Calculated properties

tetragonal TiPtPd2 (P4/mmm); r²SCAN; mass per unit volume 12.70 g/cm^3; mean nearest-neighbour (NN) spacing 2.743 Å; a-axis lattice constant 3.879 Å; c lattice constant 3.960 Å; mean bond length between the Ti site and its 12 nearest neighbours 2.762 Å
triclinic Co4SbAs3S4 (P1); HSE; mass per unit volume 6.646 g/cm^3; mean nearest-neighbour (NN) spacing 2.284 Å; a-axis lattice constant 5.616 Å; b lattice parameter 5.621 Å; c lattice constant 5.624 Å; average distance from As to its 4 nearest neighbors 2.356 Å
orthorhombic Sr2CuNi2 (Immm); r²SCAN; mass per unit volume 5.630 g/cm^3; mean nearest-neighbour (NN) spacing 2.691 Å; a-axis lattice constant 4.307 Å; b lattice parameter 5.307 Å; c lattice constant 9.192 Å; mean bond length between the Cu site and its 4 nearest neighbours 2.465 Å
monoclinic Cd2Si2BiAs3 (C2); r²SCAN; mass per unit volume 5.690 g/cm^3; mean nearest-neighbour (NN) spacing 2.476 Å; a-axis lattice constant 12.70 Å; b lattice parameter 6.019 Å; c lattice constant 6.149 Å; conventional unit cell angle β 117.5 °
hexagonal Ca3CuAl3Si2 (P-62m); r²SCAN; mass per unit volume 2.982 g/cm^3; mean nearest-neighbour (NN) spacing 2.762 Å; a-axis lattice constant 6.890 Å; c lattice constant 4.347 Å; mean bond length between the Cu site and its 9 nearest neighbours 2.777 Å
cubic In3Zn (Pm-3m); r²SCAN; mass per unit volume 7.307 g/cm^3; mean nearest-neighbour (NN) spacing 3.205 Å; a-axis lattice constant 4.533 Å; mean bond length between the Zn site and its 12 nearest neighbours 3.205 Å
cubic Sr3AuN (Pm-3m); r²SCAN; mass per unit volume 5.726 g/cm^3; mean nearest-neighbour (NN) spacing 2.794 Å; a-axis lattice constant 5.160 Å; mean bond length between the Sr site and its 2 nearest neighbours 2.580 Å
monoclinic Ag2HgZrSTe3 (Cm); r²SCAN; mass per unit volume 6.104 g/cm^3; mean nearest-neighbour (NN) spacing 2.617 Å; a-axis lattice constant 8.895 Å; b lattice parameter 8.976 Å; c lattice constant 7.621 Å; conventional unit cell angle β 124.4 °
monoclinic RhCo3Pt2 (P2/m); GGA-PBEsol; mass per unit volume 14.59 g/cm^3; mean nearest-neighbour (NN) spacing 2.594 Å; a-axis lattice constant 4.495 Å; b lattice parameter 2.642 Å; c lattice constant 6.424 Å; conventional unit cell angle β 91.69 °
orthorhombic Ga2AlPBi2 (Imm2); r²SCAN; mass per unit volume 6.152 g/cm^3; mean nearest-neighbour (NN) spacing 2.583 Å; a-axis lattice constant 4.262 Å; b lattice parameter 4.279 Å; c lattice constant 18.22 Å; mean bond length between the Bi site and its 4 nearest neighbours 2.699 Å
rhombohedral TiV2MoSe6 (R3); r²SCAN (remark: doubtful); mass per unit volume 5.855 g/cm^3; mean nearest-neighbour (NN) spacing 2.557 Å; a-axis lattice constant 6.366 Å; c lattice constant 17.44 Å; mean bond length between the Se site and its 4 nearest neighbours 2.571 Å
Mo3Bi (Pm-3n); r²SCAN; mass per unit volume 11.89 g/cm^3; mean nearest-neighbour (NN) spacing 2.665 Å; a-axis lattice constant 5.177 Å; mean bond length between the Mo site and its 14 nearest neighbours 3.008 Å
triclinic CaMg2ZnBi2N6 (P1); r²SCAN; mass per unit volume 5.999 g/cm^3; mean nearest-neighbour (NN) spacing 2.087 Å; a-axis lattice constant 5.557 Å; b lattice parameter 6.116 Å; c lattice constant 6.150 Å; average distance from Mg to its 4 nearest neighbors 2.097 Å
rhombohedral Sc5Y3N8 (R-3m); r²SCAN; mass per unit volume 4.975 g/cm^3; mean nearest-neighbour (NN) spacing 2.309 Å; a-axis lattice constant 3.290 Å; c lattice constant 64.46 Å; mean bond length between the Y site and its 6 nearest neighbours 2.386 Å
Ge7Sn9 (P3m1); r²SCAN; mass per unit volume 5.525 g/cm^3; mean nearest-neighbour (NN) spacing 2.617 Å; a-axis lattice constant 4.360 Å; c lattice constant 28.78 Å; mean bond length between the Sn site and its 4 nearest neighbours 2.712 Å
LaIn2NC2 (P-3m1); GGA-PBEsol; mass per unit volume 7.567 g/cm^3; mean nearest-neighbour (NN) spacing 2.421 Å; a-axis lattice constant 3.574 Å; c lattice constant 8.065 Å; mean bond length between the In site and its 6 nearest neighbours 2.415 Å
SnGe2As3 (Cm); r²SCAN+D3(BJ); mass per unit volume 5.428 g/cm^3; mean nearest-neighbour (NN) spacing 2.488 Å; a-axis lattice constant 16.05 Å; b lattice parameter 3.874 Å; c lattice constant 9.784 Å; conventional unit cell angle β 100.6 °
orthorhombic LaPd (Cmcm); r²SCAN; mass per unit volume 7.946 g/cm^3; mean nearest-neighbour (NN) spacing 3.057 Å; a-axis lattice constant 3.981 Å; b lattice parameter 11.10 Å; c lattice constant 4.640 Å; mean bond length between the La site and its 7 nearest neighbours 3.118 Å [experiment: a = 3.947, b = 11.036, c = 4.663 Å (Guinier powder diffraction, on the paper's own axes)]
tetragonal K4Li4Se3S (I4mm); GGA-PBEsol; mass per unit volume 2.711 g/cm^3; mean nearest-neighbour (NN) spacing 2.789 Å; a-axis lattice constant 6.242 Å; c lattice constant 14.24 Å; average distance from Se to its 4 nearest neighbors 2.622 Å; average distance from S to its 4 nearest neighbors 2.512 Å
MgPtCuGa (F-43m); r²SCAN; mass per unit volume 10.12 g/cm^3; mean nearest-neighbour (NN) spacing 2.659 Å; a-axis lattice constant 6.141 Å; mean bond length between the Ga site and its 8 nearest neighbours 2.659 Å
B20 RuGe, uniaxial strain ε = -2% along [001]; r²SCAN; mass per unit volume 10.14 g/cm^3; mean nearest-neighbour (NN) spacing 2.447 Å; shortest Ge–neighbor distance in the first coordination shell 2.447 Å; distance from Ge to its farthest first-shell neighbor 3.046 Å; mean ε_trans 0.753 %
rock-salt SrO (Fm-3m); GGA-PBEsol; mass per unit volume 5.085 g/cm^3; mean nearest-neighbour (NN) spacing 2.567 Å; a-axis lattice constant 5.134 Å; mean bond length between the Sr site and its 6 nearest neighbours 2.567 Å [experiment: density = 4.99 g/cm³ (cubic, single crystal, 300 K), a = 5.133 Å]
SrTa2O6 (P-31m); r²SCAN; mass per unit volume 6.947 g/cm^3; mean nearest-neighbour (NN) spacing 2.055 Å; a-axis lattice constant 5.326 Å; c lattice constant 5.309 Å; minimum distance from Ta to any other atom 1.992 Å
B2 MgO; r²SCAN; mass per unit volume 3.735 g/cm^3; mean nearest-neighbour (NN) spacing 2.266 Å; a-axis lattice constant 2.617 Å; minimum distance from Mg to any other atom 2.266 Å [experiment: MgO (periclase, Fm-3m): density = 3.5 g/cm³]
K2CdSiSe4 (I-42m); HSE; mass per unit volume 3.978 g/cm^3; mean nearest-neighbour (NN) spacing 2.613 Å; a-axis lattice constant 8.104 Å; c lattice constant 6.796 Å; mean bond length between the Se site and its 2 nearest neighbours 2.494 Å
monoclinic Sn2S5 (C2/m); HSE; mass per unit volume 3.349 g/cm^3; mean nearest-neighbour (NN) spacing 2.349 Å; a-axis lattice constant 13.79 Å; b lattice parameter 3.637 Å; c lattice constant 8.760 Å; conventional unit cell angle β 116.2 °
tetragonal CdNbPd2 (P4/mmm); r²SCAN; mass per unit volume 10.53 g/cm^3; mean nearest-neighbour (NN) spacing 2.832 Å; a-axis lattice constant 2.878 Å; c lattice constant 7.961 Å; mean bond length between the Pd site and its 12 nearest neighbours 2.857 Å
C15 NbCr2 (Fd-3m), uniaxial strain ε = -1.2% along [110]; r²SCAN; mass per unit volume 7.938 g/cm^3; mean nearest-neighbour (NN) spacing 2.569 Å; shortest Cr–neighbor distance in the first coordination shell 2.415 Å; distance from Cr to its farthest first-shell neighbor 2.452 Å; mean ε_trans 0.451 % [experiment: unstrained NbCr2 (C15, Fd-3m): density = 7.7 g/cm³ (298 K)]
tetragonal La4ZrPb3O4 (I4mm); GGA-PBEsol; mass per unit volume 7.809 g/cm^3; mean nearest-neighbour (NN) spacing 2.586 Å; a-axis lattice constant 5.760 Å; c lattice constant 17.08 Å; mean bond length between the Zr site and its 4 nearest neighbours 3.003 Å
tetragonal YAg2Si2 (I4/mmm); r²SCAN; mass per unit volume 6.520 g/cm^3; mean nearest-neighbour (NN) spacing 2.574 Å; a-axis lattice constant 4.138 Å; c lattice constant 10.73 Å; mean bond length between the Ag site and its 4 nearest neighbours 2.580 Å
ZrOSe (P4/nmm); r²SCAN; mass per unit volume 6.859 g/cm^3; mean nearest-neighbour (NN) spacing 2.433 Å; a-axis lattice constant 3.675 Å; c lattice constant 6.676 Å; mean bond length between the Se site and its 13 nearest neighbours 3.024 Å
ZnCd4SeTe4 (Imm2); HSE; mass per unit volume 5.615 g/cm^3; mean nearest-neighbour (NN) spacing 2.746 Å; a-axis lattice constant 4.507 Å; b lattice parameter 4.524 Å; c lattice constant 32.03 Å; mean bond length between the Zn site and its 4 nearest neighbours 2.626 Å